* CsCl-type cesium bromide: r²SCAN+D3(BJ) mean atomic volume 39 Å³ per atom
* alpha-lithia, at 2 GPa: PET-OMAD-S (machine-learned potential) mean atomic volume 8 Å³ per atom [experiment: Li2O (Fm-3m) at ambient pressure: volume = 8.22 Å³/atom (diffraction)]
* GeSnSSe (No. 160): PET-OMAD-S (machine-learned potential) mean atomic volume 23 Å³ per atom
* α-MoB2 (P6/mmm), at 16 GPa: PBEsol mean atomic volume 8 Å³ per atom [experiment: MoB2 (P6/mmm) at ambient pressure: volume = 8.27 Å³/atom (diffraction)]
* tetragonal platinum monosulfide: optB88-vdW mean atomic volume 19 Å³ per atom [experiment: volume = 18.36 Å³/atom (diffraction)]
* cubic gallium(III) phosphide, -0.8% biaxial strain in the (001) plane: PET-OMAD-S (machine-learned potential) mean atomic volume 20 Å³ per atom [experiment: unstrained GaP (F-43m): volume = 20.24 Å³/atom (diffraction)]
* calcium magnesium tungstate (Ca$_{2}$MgWO$_{6}$) (No. 225): PBEsol mean atomic volume 12 Å³ per atom [experiment: Ca2MgWO6 (P21/c): volume = 11.60 Å³/atom (293 K, diffraction)]
* B2 ScAg (Pm-3m): PET-OMAD-S (machine-learned potential) mean atomic volume 19 Å³ per atom [experiment: volume = 19.86 Å³/atom (diffraction)]
* Al$_{2}$CuTi (No. 187): PBEsol mean atomic volume 15 Å³ per atom
* ordered Nb$_{0.5}$Ta$_{0.5}$N (No. 164): AM05 mean atomic volume 11 Å³ per atom
* Nb$_{2}$BAs (No. 194): PBEsol mean atomic volume 15 Å³ per atom
* ordered Si$_{0.5}$Ge$_{0.25}$Sn$_{0.25}$ (No. 115), -2% biaxial strain in the (001) plane: LDA mean atomic volume 23 Å³ per atom